DFT results

| Crystal | Symmetry | Case | experimental value | Functional | Electron work function [eV] |
|---|---|---|---|---|---|
| Mn3NSn antiperovskite(210) surface | - | - | - | r²SCAN | 4.07 |
| In2LaPd2(100) surface | P21/m | - | - | r²SCAN | 3.92 |
| Au3Bi5Cs2(211) surface | Ibam | - | - | r2SCAN+rVV10 | 3.45 |
| BaPSn(210) surface | P4/nmm | - | - | r²SCAN | 3.22 |
| Al2B6Sc(10-11) surface | P6/mmm | - | - | r2SCAN+rVV10 | 4.27 |
| MoTa6(401) surface | C2/m | - | - | r2SCAN+rVV10 | 4.91 |
| Pt2Rh5(001) surface | I4/mmm | - | - | r²SCAN | 5.58 |
| InP3(10-14) surface | R-3m | - | - | RPBE | 4.78 |
| Pb3Zr5(0001) surface | P63/mcm | - | - | r²SCAN | 3.32 |
| Y4SbS2 | Cmcm | (023) surface | - | r2SCAN+rVV10 | 3.07 |
| AlFe3Pt4(112) surface | Pmmm | - | - | r²SCAN | 4.76 |
| hcp Y(10-10) surface | - | - | Y (P63/mmc): work function 3.1 eV (photoelectric measurement) | r²SCAN | 3.30 |
| BiNi2S(001) surface | Pmma | spin-unpolarized | - | r²SCAN | 4.16 |
| Sc4AsTe3 | Cmmm | (201) surface | - | r2SCAN+rVV10 | 3.43 |
| CuIrY(013) surface | Imma | - | - | r2SCAN+rVV10 | 3.75 |
| W(321) surface | - | - | work function 4.49 eV ((321) face) | r²SCAN | 4.45 |